According to optB88-vdW, Hg₆SSe₅ [R3] has an enthalpy of formation of -0.30 eV atom⁻¹. According to MACE-MPA-0 (machine-learned potential), Mn₄CdP₄S [I4/mmm] has an enthalpy of formation of -0.04 eV atom⁻¹. According to PBE+D4, willemite-II trisilicon tetranitride (remark: doubtful: it includes the strain energy of another functional's geometry) has an enthalpy of formation of -1.17 eV atom⁻¹. When Si3N4 (P63) is measured, the formation enthalpy is -828 kJ/mol (powder, 298.15 K, fluorine combustion calorimetry). At the DFT (PBEsol) level, CoCu2 [Fm-3m] shows an enthalpy of formation of 0.74 eV atom⁻¹. At the PBE+U level, Sr3CoNb2O9 [C2] shows an enthalpy of formation of -3.04 eV atom⁻¹. At the DFT-LDA level, germanium(II) fluoride [P4₂/mnm] (remark: doubtful: it includes the strain energy of another functional's geometry) shows an enthalpy of formation of -2.08 eV atom⁻¹. When GeF2 (P212121) is measured, the formation enthalpy is -157.3 kcal/mol (single crystal, 298 K, fluorine bomb calorimetry). At the rSCAN level, Sn₄SiGe₅ [R3m] shows an enthalpy of formation of 0.11 eV atom⁻¹. According to DFT (PBE), LaScNb2O8 [I-4] has an enthalpy of formation of -3.07 eV atom⁻¹. According to DFT (PBE), KNbS3 [R3m] has an enthalpy of formation of -1.16 eV atom⁻¹. According to DFT-LDA, AlGaIn₄As₆ [P3m1] (remark: doubtful: it includes the strain energy of another functional's geometry) has an enthalpy of formation of -0.26 eV atom⁻¹. At the BLYP level, Ca2HfO4 [Pbam] (remark: doubtful: it includes the strain energy of another functional's geometry) shows an enthalpy of formation of -3.51 eV atom⁻¹. According to DFT (PBEsol), CdSbSnBr [Pmmn] has an enthalpy of formation of -0.26 eV atom⁻¹. At the PBE+U level, Mg2VMn2O8 [Pmn21] shows an enthalpy of formation of -2.40 eV atom⁻¹. At the rSCAN level, Ti₂ZrBa₃S₉ [P4mm] (remark: doubtful: it includes the strain energy of another functional's geometry) shows an enthalpy of formation of -1.95 eV atom⁻¹. At the PBE+D3(BJ) level, InAgNF [P3m1] shows an enthalpy of formation of 0.02 eV atom⁻¹. At the MACE-MPA-0 (machine-learned potential) level, Al2ZnSnO6 [P-6m2] shows an enthalpy of formation of -1.95 eV atom⁻¹.